- AlN (Fm-3m): LAK mean atomic volume 8.2 Å3/atom [experimental value: AlN (P63mc): volume 10.43 Å³/atom (diffraction)]
- hcp Cu (P63/mmc, no. 194), at p = 9 GPa: GFN1-xTB (tight binding) softest optical mode frequency at q = 0 (negative if unstable) 84.03 cm^-1
- tetragonal Pt2CaP2 (I4/mmm, no. 139): r²SCAN calculated density 9.663 g/cm^3, mean distance to the closest neighbouring atom 2.501 Å, lattice parameter along the a axis 4.241 Å, lattice constant c 9.405 Å, ⟨d_NN⟩ (Pt site, 4-fold coordination) 2.460 Å
- rhombohedral SnZnBr6 (R-3, no. 148): PET-OMat-S (machine-learned potential) (remark: without LO-TO splitting) highest Γ-point phonon frequency 179 cm^-1
- orthorhombic HfTiPb2O6 (Amm2, no. 38), at p = 3 GPa: PBE harmonic mean of the directional hole effective masses 0.523 m0
- trigonal PbSi2CGe2 (P3m1, no. 156): PET-MAD-S 1.6 (machine-learned potential) mean atomic volume 18.6 Å3/atom
- monoclinic HfLi2O3 (C2/m, no. 12), biaxial ε_∥ = +1%, (001) plane: LDA maximum first-shell O–neighbour separation r_max 2.153 Å, perpendicular strain ε_⊥ along the (001) normal -0.352 %
- Sr2HfNbO6 (P4/mmm): SevenNet-0 (machine-learned potential) softest optical mode frequency at q = 0 (negative if unstable) -117.0 cm^-1